DFT results

formula & symmetry & system & method & remark & result & measured \\
\hline
half-Heusler titanium nickel stannide & F$\bar{4}$3m & - & revPBE & - & formation energy -0.51 eV atom⁻¹ & - \\
skutterudite cobalt triarsenide & Im$\bar{3}$ & - & HSEsol & - & bulk modulus 137 GPa & bulk modulus = 101 GPa (skutterudite) \\
cubic SrTiO3 & Pm-3m & - & revPBE & the highest of several & ω$_{LO}$(q → 0) 711 cm^-1 & - \\
La2Zr2O7 & Fd-3m & - & revPBE & - & isotropic modulus of rigidity 79.9 GPa; isotropic modulus of elasticity E 203 GPa; ν$_{iso}$ 0.272; elastic constant C$_{11}$ 254 GPa; elastic constant C$_{12}$ 96.4 GPa; elastic constant C$_{13}$ 96.4 GPa & shear modulus = 94.2 GPa (pyrochlore, ceramic, 298 K, fully dense value, ultrasonic pulse-echo), Young's modulus = 236.2 GPa (polycrystal, 95.5% dense, pulse-echo), Poisson's ratio = 0.28 \\
NaH3Se2O6 & P21/c & - & DFT-HSE06 & - & lattice constant a 5.848 Å; unit-cell parameter b 5.098 Å; c-axis lattice parameter 11.577 Å; β 117.68 deg & - \\
cobalt(II) antimonate & P4$_{2}$/mnm & - & rev-vdW-DF2 & - & formation energy -1.34 eV atom⁻¹ & - \\
δ-titanium(II) hydride & Fm$\bar{3}$m & - & r2SCAN+rVV10 & - & magnetic moment 0.07 μB per atom & - \\
cubic Laves phase Rh$_{2}$Ho & - & - & SCAN & - & lattice constant a 7.420 Å & a = 7.426 Å (C15 Cu2Mg type) \\
full-Heusler Pd$_{2}$LiGe & - & - & rev-vdW-DF2 & - & cell volume per atom 13.8 Å³/atom & - \\
xenotime YPO4 & I41/amd & on the r2SCAN structure & G0W0@PBE & - & theoretical band gap 8.96 eV & band gap = 8.1 eV \\
iron trigallide & P4$_{2}$/mnm & - & RPBE & - & longitudinal sound speed c$_{l}$ 5.19 km s⁻¹; transverse speed of sound 3.08 km s⁻¹; Debye temperature T$_{D}$ 396 K & Debye temperature = 382 K (single crystal, calorimetric, T^3 term of heat capacity below 3 K) \\
α-caesium antimony chloride & P321 & - & BLYP & - & cell volume per atom 40.2 Å³/atom & volume = 33.68 Å³/atom (diffraction) \\